| Formula | Space group | Case | Theory | Remark | Result | measured |
|---|---|---|---|---|---|---|
| WNb$_{3}$ | Pmma, #51 | - | DFT (PBEsol) | without LO-TO splitting | maximum zone-center phonon frequency (no LO-TO splitting) 248 cm^-1 | - |
| LaTiPt$_{2}$ | Fm$\bar{3}$m, #225 | - | DFT (PBE) | not the ground state; without LO-TO splitting | maximum zone-center phonon frequency (no LO-TO splitting) 151 cm^-1 | - |
| HfTiS2Se2 | - | sheet, +1.5% biaxial strain in its plane | DFT (PBE) | - | valence band maximum below the vacuum level 5.66 eV | - |
| SrAl2Se4 | Cccm | on the lattice of SrGa2Se4 | r2SCAN meta-GGA | - | calculated band gap E$_{g}$ 3.65 eV | - |
| Al2NP | P-4m2 | +1.6% biaxial strain in the (110) plane | DFT (PBE) | - | average volume per atom 15.3 Å³ per atom | - |
| TiNb$_{2}$TaSi$_{4}$ | Pmm2, #25 | - | DFT (PBEsol) | - | formation energy -0.44 eV per atom | - |
| TaWSe$_{4}$ | P$\bar{6}$m2, #187 | (0001)-plane biaxial strain: +1.5% | rev-vdW-DF2 | - | unit cell dimension a 3.426 Å; c-axis lattice parameter 12.90 Å; volumetric mass density 8.618 g cm⁻³; ⟨d$_{NN}$⟩ 2.586 Å; minimum first-shell distance around Se 2.571 Å; maximum first-shell bond length around selenium 2.601 Å | unstrained W0.50Ta0.50Se2 (alloy, CdCl2 type, R-3m): density = 8.999 g/cm³ (powder, X-ray density) |
| Ba2YNbO6 | Fm-3m | +2% biaxial strain in the (111) plane | DFT-LDA | doubtful: the result may have an error that comes from the set-up or the analysis | CBM effective mass 0.64 m_0 | - |
| CdAuSb | P4/nmm | at 3 GPa | DFT-LDA | - | (V − V$_{0}$)/V$_{0}$ -3.626 % | - |
| CsLiSnN$_{2}$ | P$\bar{4}$m2, #115 | - | r2SCAN meta-GGA | - | calculated direct band gap 1.171 eV | - |
| K$_{2}$BaGeO$_{4}$ | I$\bar{4}$, #82 | under 12 GPa pressure | AM05 | - | CBM effective mass 0.42 m_0 | - |
| SnSb$_{2}$Te$_{4}$ | - | 2D form, ε$_{yy}$ = +6%, other strain components zero, y in-plane and ⊥ shortest lattice vector | PBE0@PBE | - | E$_{vac}$ − E$_{CBM}$ 4.42 eV | - |
| germanium(II) selenide (GeSe) | - | 2D form, under an in-plane biaxial strain of +0.75% | DFT (PBE) | - | valence band maximum below the vacuum level 4.68 eV | - |
| TaNbC | P$\bar{3}$m1, #164 | (11$\bar{2}$0)-plane biaxial strain: -1.5% | DFT (PBE) | without LO-TO splitting | maximum zone-center phonon frequency (no LO-TO splitting) 667 cm^-1 | - |
| delta3-molybdenum mononitride | - | -2% uniaxial deformation along [0001] | DFT (PBE) | - | average volume per atom 10.1 Å³ per atom | unstrained MoN (P63mc): volume = 10.01 Å³/atom (diffraction) |
| PbCu2S2 | I4/mmm | - | r2SCAN meta-GGA | - | volumetric mass density 7.392 g cm⁻³; ⟨d$_{NN}$⟩ 2.541 Å; unit cell dimension a 3.725 Å; c-axis lattice parameter 12.90 Å; mean bond length between the Pb site and its 8 nearest neighbours 3.151 Å | - |
| lanthanum orthotantalate (LaTaO$_{4}$) | I$\bar{4}$m2, #119 | +1% uniaxial deformation along [110] | optB88-vdW | - | average volume per atom 16.5 Å³ per atom | unstrained LaTaO4 (Cmc21): volume = 13.63 Å³/atom (diffraction) |
| TiNbSi$_{2}$ | Cmmm, #65 | (001)-plane biaxial strain: +2.4% | DFT (PBE) | - | calculated band gap E$_{g}$ 0.00 eV | - |
| Ta$_{2}$NbCN$_{2}$ | Cm, #8 | - | vdW-DF | - | average volume per atom 12.1 Å³ per atom | - |
| Pb4SnSe5 | I4/mmm | +2.25% shear strain between [100] and [001] | GFN1-xTB (tight binding) | - | strain energy 0.609 meV per atom; tangential stress 0.329 GPa | - |
| Bi3NiO6 | P31c | - | PBE+U | - | unit cell dimension a 7.822 Å; c-axis lattice parameter 6.171 Å | - |
| ZrMo$_{2}$S$_{6}$ | - | 2D form | optB86b-vdW | - | WF 5.99 eV | - |
| PbSi$_{3}$Ge$_{4}$ | P3m1, #156 | - | SevenNet-0 (machine-learned potential) | doubtful: it relaxed to a cell whose proportions differ from the given one's by over 8% | G$_{H}$ 13.09 GPa; E$_{Hill}$ 36.32 GPa; elastic modulus C$_{11}$ 76.92 GPa; elastic modulus C$_{12}$ 37.98 GPa; elastic modulus C$_{13}$ 42.17 GPa; elastic modulus C$_{33}$ 85.20 GPa | - |
| EuCd$_{2}$PSb | P3m1, #156 | - | MACE-MPA-0 (machine-learned potential) | - | elastic modulus C$_{44}$ 20.84 GPa | - |
| InLiO | P4/mmm, #123 | (001)-plane biaxial strain: +0.5% | MACE-MPA-0 (machine-learned potential) | - | strain energy 0.283 meV per atom; direction-averaged in-plane stress σ$_{ip}$ (positive for tension) 0.657 GPa | - |
| ordered GaTe$_{0.5}$Se$_{0.5}$ | P6$_{3}$mc, #186 | - | r2SCAN+D3(BJ) | - | elastic modulus C$_{13}$ 8.46 GPa; elastic modulus C$_{33}$ 35.17 GPa; elastic modulus C$_{44}$ 9.61 GPa; Hill-averaged Poisson ratio 0.232 | - |
| LaAuCoGe2 | I-4m2 | - | DFT (PBEsol) | - | density of states within about 0.2 eV of the Fermi energy 0.611 states/eV per atom; spin polarization around the Fermi energy -40.40 %; largest local spin magnetic moment μ$_{spin}$ 1.246 μB | - |
| ordered Si$_{2.5}$Ge$_{0.5}$C$_{2}$ | Imm2, #44 | - | PBEsol+D3(BJ) | - | density of states within about 0.2 eV of the Fermi energy 0.086 states/eV per atom | - |
| Cs2HgSe | Fm-3m | - | r2SCAN meta-GGA | - | formation energy -0.94 eV per atom | - |
| IrNi$_{2}$Si$_{6}$ | Immm, #71 | in the CoNi$_{2}$Si$_{6}$ lattice | optB86b-vdW | - | density of states within about 0.2 eV of the Fermi energy 0.147 states/eV per atom | - |
| wurtzite zinc monoselenide | - | - | DFT (PBE) | - | calculated band gap E$_{g}$ 1.41 eV | band gap = 2.8 eV (wurtzite, 0 K, direct) |
| Ga$_{2}$InN$_{3}$ | P$\bar{3}$m1, #164 | - | DFT (PBEsol) | doubtful: it includes the strain energy of another functional's geometry | formation energy -0.02 eV per atom | - |